First-principles data

formula	symmetry	experimental value	theory	remark	atomic volume [A^3/atom]
Cr2SbTe6	P-31m	-	PBEsol	not the ground state	26.6
CuAg4	I4/m	-	PBEsol	-	15.7
InAg2Sr2	P4/mbm	-	PBEsol	-	27.7
β-copper pyrovanadate	C2/c	volume = 13.30 Å³/atom (diffraction)	HSEsol	not the ground state	13.1